First-principles data

Crystal	Symmetry	Case	Functional	Result	lab value
tetragonal yttrium dicarbide	-	-	SOGGA	density of states within about 0.2 eV of the Fermi level 0.250 states/eV per atom; mean Fermi velocity 9.491 10⁵ m/s	-
GaAl3N4	C2/m	-1.5% biaxial strain in the (001) plane	WC	theoretical smallest direct gap 3.837 eV	Al0.75Ga0.25N (alloy, wurtzite, P63mc): band gap 5.25 eV (film, 300 K, deep-UV photoluminescence)
Ag3VTe4	P-43m	-	PBEsol	volume 31 Å³/atom	-
monoclinic RbNaMgO₂	C2/c, #15	-	r²SCAN	static dielectric constant 11	-